First-principles data

When FeInSn2 (Immm) (nonmagnetic calculation) is calculated with r²SCAN, the formation energy is 0.23 eV per atom.
We ran r²SCAN on Ba2Ag5O6 (P4/mmm) and found that its formation energy is -1.06 eV per atom.
When Au2RuMoO6 (P-1) is calculated with r²SCAN, the formation energy is -1.14 eV per atom.
When ZnInHfN3 (R3m) is calculated with r²SCAN, the volume is 13.2 Å³ per atom.
We ran r²SCAN on aluminium selenide (Al2Se3) (R-3c) and found that its volume is 20.5 Å³ per atom. In the lab, Al2Se3 (Cc) shows a volume of 24.63 Å³/atom (diffraction).
We ran r²SCAN on RbNaZn2Se3 (Pccn) (nonmagnetic calculation) and found that its formation energy is -1.08 eV per atom.
We ran PET-OMat on MgVO2 (R-3m) (temperature: 1600) and found that its difference between the largest and the smallest expansion along the cell's axes, from 300 K to 1600 K, in dynamics under a universal potential is 4.3 10⁻⁶/K.
When iridium triselenide (IrSe3) (P-1) (nonmagnetic calculation) is calculated with r2SCAN+rVV10, the formation energy is -0.34 eV per atom.